According to PBEsol, GaInSe3 [P6_3/mmc, no. 194] has an E_f of -0.37 eV per atom.
According to r2SCAN, GeSi3 [Pmn2_1, no. 31] (under biaxial strain of +1.5% in the (001) plane) (remark: without LO-TO splitting) has an ω_max(Γ) of 491 1/cm. In experiments on Si0.75Ge0.25 (diamond-type random alloy, Fd-3m), the highest zone-centre phonon is 502 cm⁻¹ (film, 300 K, Raman scattering).
According to GFN1-xTB (tight binding), As6Ga7Sb [R3m, no. 160] has a volume of 24.8 Å³ per atom.
At the PBEsol level, CoCuSi4 [R-3m] (+3% biaxial strain in the (0001) plane) shows a mean density of states in a window of roughly ±0.2 eV centred on EF of 0.288 states/eV per atom, a strain energy per atom of 18.68 meV atom⁻¹ and a mean in-plane stress σ∥ (positive = tensile) of 7.327 GPa.